Simulation summary

| Compound | Symmetry | System | Theory | Result | expt. |
|---|---|---|---|---|---|
| monoclinic GaAlO3 | C2/m | (100) surface, 11.5 Å film | PBE0@PBE | calculated minimum vertical band gap 5.905 eV | GaAlO3 (alloy, R-3c): band gap 6.45 eV (film, XPS energy-loss onset) |
| GeSiO4(100) slab | Pmn2_1 | 7.0 Å thick | PBEsol | ionization potential (IP) 6.95 eV | - |
| WC-type VN(11-20) slab | - | 6.8 Å thick | PBEsol | vacuum work function 4.14 eV | VN (Fm-3m): work function 3.56 eV |
| Al3TiO6 | R3 | - | MACE-MPA-0 (machine-learned potential) | E_form -3.07 eV per atom | - |